Simulation summary

Calculations on Cu₃Au₂Zn₃ in Pmmm with r²SCAN yield a volume of 14 Å^3/atom.
With r²SCAN, we obtain for YZn₃ in Cmcm an yttrium 4d occupation number per atom of 2.8, an occupied Y 4d band centre relative to E_F of -1.92 eV, a zinc 3d occupation number per atom of 10 and an occupied Zn 3d band centre relative to E_F of -7.26 eV.
Calculations on orthorhombic trichromium dicarbide with r²SCAN yield a small-sphere absorption in water over the 400–700 nm range of 10 μm²/μm³ and a small-sphere absorption in water over the 700–1350 nm range of 3.4 μm²/μm³.
With r²SCAN, we obtain for Sr₂Mg₃Zn₄Al in P-4m2 a hyperbolic window width of 0.00 eV and a mean ε2 over 800–2500 nm (interband only, no Drude term) of 36.
Calculations on CsK₂InCl₆ in R3 with r2SCAN+rVV10 yield an energy separation between the two highest valence bands of 0.01 eV.
Calculations on C₁₂H₁₀CuN₁₂ in P-1 with r2SCAN+rVV10 yield a magnetisation μ_0M of 0.032 T.
Calculations on SrFe₂OSe₂ in Pmmn with HSE06 yield a calculated smallest direct band-gap energy E_g,dir of 2.58 eV.
Calculations on V₃Pd₁₃ in Amm2 with r²SCAN yield a Fermi-level density of states of 0.73 per eV per atom.
With r2SCAN+U shifted to the HSE06 gap, we obtain for Sr₂YWO₆ in C2/m a long-wavelength limit of the optical refractive index n_∞ of 2.11, an electronic dielectric constant of 4.45, a n(589 nm) of 2.19, a birefringence in the long-wavelength limit of 0.035, a refractive-index anisotropy at 589 nm of 0.068 and a photon energy at which the direct absorption coefficient reaches 1 μm⁻¹ of 2.78 eV.
Calculations on V₃Co₅ in Cmmm with r²SCAN yield a V-3d N(E_F) per eV per V atom of 1.08 and a Co-3d N(E_F) per eV per Co atom of 0.59.
With r²SCAN, we obtain for Sr₇Nb₆O₂₁ in R-3 a second-order elastic constant C15 of -3.0 GPa.
Calculations on ordered RuGe₀.₅Si₀.₅ in P4/mmm with r²SCAN yield an unscreened intraband plasma energy of 5.91 eV, a lowest principal unscreened plasma frequency of 5.28 eV, an energy of the lowest plasmon mode of 23.28 eV, a solar absorptance of an opaque sample of 45 %, a daylight transmission at 10 nm thickness of 29 % and a hyperbolic window width of 0.00 eV.
With r²SCAN, we obtain for HfRhCu₄ in F-43m an unscreened intraband plasma energy of 3.90 eV, an energy of the lowest plasmon mode of 6.75 eV, a solar absorptance of an opaque sample of 41 %, a daylight transmission at 10 nm thickness of 19 % and a mean ε2 over 800–2500 nm (interband only, no Drude term) of 42.
With r²SCAN, we obtain for SrCa3Ag8 in R3m an unscreened intraband plasma energy of 4.18 eV, a lowest principal unscreened plasma frequency of 4.11 eV, an energy of the lowest plasmon mode of 8.48 eV, a localised surface plasmon Q factor (−ε_1/ε_2) for 633 nm light of 2.8, a solar absorptance of an opaque sample of 19 % and a daylight transmission at 10 nm thickness of 59 %.
Calculations on Sr₂AgHfS₅ in Cmc2₁ with r²SCAN yield a silver 4d occupation number per atom of 9.6, an occupied Ag 4d band centre relative to E_F of -3.90 eV, a hafnium 5d occupation number per atom of 2.5, a sulfur 3p occupation number per atom of 5.0 and an occupied S 3p band centre relative to E_F of -2.32 eV.
With r²SCAN, we obtain for SrFePtO6 in P312 a pressure coefficient of the band gap dE_g/dP of -2.5 meV/GPa, a calculated derivative of the band gap with respect to ln V of 0.25 eV, a calculated direct-gap volume deformation potential a_V of 0.02 eV, a relative change in magnetic moment per unit volumetric strain, (dM/M)/(dV/V) of 0.27 and an inverse volume compressibility of 102 GPa.
With r2SCAN+rVV10, we obtain for Na₄BeBr₆ in Cc an EFG V_zz (Be) of -0.092 ×10²¹ V/m², an electric field gradient asymmetry η at the beryllium nucleus of 0.74, a magnitude of C_Q(Be) of 0.117 MHz and a Be NQR frequency ν_NQR (highest line) of 0.064 MHz.
With r²SCAN, we obtain for Ca₈Au₂In in C2/m (remark: elastically unstable) a second-order elastic constant C44 of 14.6 GPa, a second-order elastic constant C55 of 18.9 GPa, a second-order elastic constant C66 of -1.9 GPa, a second-order elastic constant C15 of -3.3 GPa, a second-order elastic constant C25 of 3.2 GPa and a second-order elastic constant C35 of 0.9 GPa.
With r²SCAN, we obtain for Lu₄Hf₃O₁₂ in P-1 an avg. Bader vol. (Lu) of 11.7 Å³, an avg. Bader vol. (Hf) of 10.2 Å³ and an avg. Bader vol. (O) of 13.5 Å³.
With r²SCAN, we obtain for CdMnCr4Se8 in F-43m a net magnetization of 1.2 μ_B/atom.
Calculations on Sr₂Cu₃Al₆ in P-62m with r²SCAN yield a ρλ along the worst axis of 33.2 ×10⁻¹⁶ Ω m².
Calculations on Rh₅Zn₃ in Cmmm with r²SCAN yield a Rh-4d N(E_F) per eV per Rh atom of 1.22 and a Zn-3d N(E_F) per eV per Zn atom of 0.019.
Calculations on paratellurite (tellurium(IV) oxide) with r2SCAN shifted to the HSE06 gap yield a long-wavelength limit of the optical refractive index n_∞ of 2.21, an electronic dielectric constant of 4.86, a n(589 nm) of 2.29, a birefringence in the long-wavelength limit of 0.115, a refractive-index anisotropy at 589 nm of 0.126 and an Abbe number V_d of 20. Experimentally, it has a refractive index of 2.26 (at 633 nm), an electronic permittivity of 5.38 (alpha, tetragonal paratellurite, single crystal, along c, 300 K, FT-IR reflectance) and a size of the birefringence of 0.16 (paratellurite, single crystal, at 589 nm).
Calculations on BaMgPdSn₂ in I-4m2 with r²SCAN yield an avg. Bader vol. (Ba) of 28.0 Å³, an avg. Bader vol. (Mg) of 7.5 Å³, an avg. Bader vol. (Pd) of 26.9 Å³ and an avg. Bader vol. (Sn) of 35.4 Å³.
Calculations on Y₂Co₅Ga₂ in R-3m with r²SCAN (remark: metallic, and in good metals electrons carry most of the heat) yield a B/G ratio of 2.18, a speed of longitudinal sound waves of 5.10 km/s, a shear sound velocity of 2.72 km/s, a mean acoustic wave velocity of 3.04 km/s, a Debye temperature T_D of 367 K and a κ_ph,min of 0.96 W/(m K).
Calculations on CaPbCoF6 in P-31c with r2SCAN+U yield a hole effective mass m_h* in the (001) plane of 13 m₀ and an effective mass of holes in the c direction of 30 m₀.
Calculations on Ti₃PdC₂ in P6₃/mmc with r²SCAN yield a shear modulus G of 78.7 GPa, a Young's modulus of 209 GPa, a Poisson's ratio ν of 0.32, a density ρ of 6.24 g cm⁻³, an inverse volume compressibility of 197 GPa and a universal anisotropy index (5G_V/G_R + K_V/K_R − 6) of 0.87.
With r²SCAN, we obtain for YScIrO₆ in P-31c an yttrium 4d occupation number per atom of 1.1, an occupied Y 4d band center relative to the valence band maximum of -3.40 eV, a scandium 3d occupation number per atom of 1.2, an occupied Sc 3d band center relative to the valence band maximum of -3.32 eV, an iridium 5d occupation number per atom of 6.0 and an occupied Ir 5d band center relative to the valence band maximum of -5.11 eV.
Calculations on ordered Sn₂.₅Ge₀.₅Sb₂ in I4/mmm with r2SCAN+rVV10 yield an electronic density of states N(E_F) with SO coupling of 0.45 per eV per atom.
With r2SCAN+U, we obtain for Tl2CaFeF6 in I4/mmm a m_e* in the ab plane of 0.57 m₀ and a conduction-band effective mass along c of 0.34 m₀.
Calculations on Tl₃Y₃HfS₈ in R-3m with r2SCAN+rVV10 shifted to the HSE06 gap yield a calculated offset of the absorption onset above the band gap of 1.02 eV, a photon energy at which the direct absorption coefficient reaches 10 μm⁻¹ of 3.29 eV, a direct absorption coefficient at 589 nm of 0.020 per μm and an ideal solar cell efficiency for a 0.5 μm thick absorber with direct absorption only of 5.6 %.
With r²SCAN, we obtain for Sc2SeS2 in Immm a B/G ratio of 1.60, a speed of longitudinal sound waves of 5.73 km/s, a shear sound velocity of 3.34 km/s, a mean acoustic wave velocity of 3.71 km/s, a Debye temperature T_D of 389 K and a κ_ph,min of 0.86 W/(m K).